First-principles data

crystal	space group	functional	remark	result	experiment
orthorhombic K3SbS4	-	DFT (PBEsol)	the highest of several in any direction	LO phonon at Γ 378 cm⁻¹	-
BiTeCl	#186	r²SCAN-L	-	volume 34.6 Å³/atom	-
NaYTe4O10	#133	SCAN	-	volume 16.8 Å³/atom	volume = 16.82 Å³/atom (298 K, diffraction)
LiYF4 (lithium yttrium fluoride)	#88	HSEsol	the highest polar mode's	TO phonon at Γ 441 cm⁻¹	-
α-MnMoO4	#12	SCAN	-	formation energy -2.12 eV/atom	formation enthalpy = -284.8 kcal/mol (298 K, solution calorimetry)
rhombohedral AgTaO3	#161	optB88-vdW	-	volume 12.3 Å³/atom	volume = 12.10 Å³/atom (diffraction)
rock-salt LiI	-	PBEsol, at 300 K with vibrations, on the crystal relaxed again in that	-	volume 27.0 Å³/atom	volume = 27.00 Å³/atom (diffraction)
α-Bi2O3	-	B3LYP	-	Debye temperature 207 K	Debye temperature = 316 K (α)